Calculated properties

- 4H-ZnS, +4.5% [1-100]/[11-20] shear strain: B3PW91 calculated bandgap energy 3.61 eV; vs measured: unstrained ZnS (4H, P63mc): band gap = 3.85 eV
- BaZnGa (space group P-6m2): SevenNet-l3i5 (machine-learned potential) softest optical mode frequency at q = 0 (negative if unstable) 69.17 cm^-1
- Ba<sub>2</sub>AuIn<sub>3</sub> (space group #8): DFT (r2SCAN) softest optical mode frequency at q = 0 (negative if unstable) 31.37 cm^-1
- Si (space group Ia-3): optPBE-vdW softest optical mode frequency at q = 0 (negative if unstable) 166.6 cm^-1
- CsSbO<sub>2</sub> (space group #15): hybrid DFT (HSE06) unit cell dimension a 8.177 Å, b-axis lattice constant 10.35 Å, c 5.568 Å, density ρ 4.798 g/cm^3, mean nearest-neighbour (NN) spacing 2.218 Å, conventional unit cell angle β 122.6 °; vs measured: a = 8.102, b = 9.772, c = 5.576 Å (single crystal, 293 K, single-crystal X-ray diffraction, on the paper's own axes)
- Li<sub>3</sub>N (space group #221), under uniaxial strain of -2% in the [001] direction: BEEF-vdW calculated bandgap energy 0.96 eV; vs measured: unstrained Li3N (P6/mmm): band gap = 2.2 eV (300 K)
- La<sub>2</sub>AsTe (space group #166), (11-20) biaxial strain, ε = -0.5%: DFT (r2SCAN) (remark: without LO-TO splitting) highest Γ-point phonon frequency 173 cm^-1
- In<sub>3</sub>GaSe<sub>3</sub>S (space group #8), under 6 GPa: HSE06+D3(BJ) (remark: without LO-TO splitting) highest Γ-point phonon frequency 327 cm^-1
- KLa<sub>2</sub>NbO<sub>6</sub> (space group #12): Hartree-Fock atomic volume 16.5 Å³ per atom
- CuAl<sub>3</sub>P<sub>2</sub>Se<sub>2</sub> (space group #115): hybrid DFT (HSE06) calculated min. direct gap 1.917 eV
- delafossite YCuO<sub>2</sub> (space group #166), under uniaxial strain of -1% in the [11-20] direction: DFT (LDA) calculated min. direct gap 2.735 eV
- YZrInGa (space group #99): TPSS enthalpy of formation -0.50 eV/atom
- HfCl<sub>3</sub>Br (space group #31): B3LYP calculated min. direct gap 5.953 eV
- CMo<sub>2</sub> (space group #164), (10-10) biaxial strain, ε = +0.75%: hybrid DFT (HSE06) atomic volume 12.4 Å³ per atom
- Cu<sub>4</sub>SnGeS<sub>6</sub> (space group #8): hybrid DFT (HSE06) calculated bandgap energy 0.72 eV
- GaN, +4.5% [1-100]/[11-20] shear strain: Stillinger-Weber (force field) energy relative to the unstrained structure 7.725 meV atom⁻¹, shear stress 4.798 GPa
- NaLi2BiBr6 (space group R-3): DFT (r2SCAN) (remark: without LO-TO splitting) highest Γ-point phonon frequency 251 cm^-1
- ZnSiN<sub>2</sub> (space group #156), under 9 GPa: DFT (PBEsol) atomic volume 10.0 Å³ per atom
- Cs<sub>2</sub>AcLaSe<sub>4</sub> (space group #10): hybrid DFT (HSE06) bulk elastic modulus 32 GPa
- MgCdZn<sub>2</sub>Te<sub>4</sub> (space group #111): BLYP calculated bandgap energy 1.15 eV
- ordered VS<sub>1.5</sub>Se<sub>0.5</sub> (space group #6): rVV10 enthalpy of formation -0.90 eV/atom
- Zr<sub>2</sub>TiS<sub>2</sub>Se<sub>4</sub> (space group #156): r2SCAN+rVV10 atomic volume 23.5 Å³ per atom
- NaIn2I3 (space group Immm), -3% biaxial strain in the (010) plane: DFT (r2SCAN) unit cell dimension a 4.581 Å, b-axis lattice constant 6.912 Å, c 14.31 Å, density ρ 4.642 g/cm^3, mean nearest-neighbour (NN) spacing 3.236 Å, shortest center-to-vertex distance in the Na coordination polyhedron 3.136 Å
- Cs<sub>2</sub>TiBr<sub>6</sub> (space group #225): hybrid DFT (HSE06) enthalpy of formation -1.74 eV/atom; vs measured: formation enthalpy = -1553 kJ/mol, or -1.788 eV/atom
- LiAlI<sub>4</sub> (space group #82), (100) biaxial strain, ε = -0.5%: DFT (PBEsol) softest optical mode frequency at q = 0 (negative if unstable) 28.34 cm^-1
- Cs<sub>2</sub>CaH<sub>2</sub>F<sub>2</sub> (space group #139), under 1 GPa: optB88-vdW atomic volume 21.7 Å³ per atom
- PbFeO<sub>3</sub> (space group #221): DFT (r2SCAN) atomic volume 11.5 Å³ per atom
- ordered HgS<sub>0.25</sub>Se<sub>0.75</sub> (space group #115): DFT (PBEsol) atomic volume 28.1 Å³ per atom
- KH3N3C3O3Cl (space group R3m): OFR2 atomic volume 15.3 Å³ per atom
- KNa3C4N4 (space group Fmm2): DFT (r2SCAN) atomic volume 17.4 Å³ per atom
- Ca<sub>3</sub>Pb<sub>6</sub>BiSb<sub>2</sub> (space group #12): DFT (PBEsol) Θ<sub>D</sub> (elastic) 146.7 K
- Pd<sub>3</sub>WSe<sub>5</sub> (space group #146): DFT (r2SCAN) atomic volume 19.2 Å³ per atom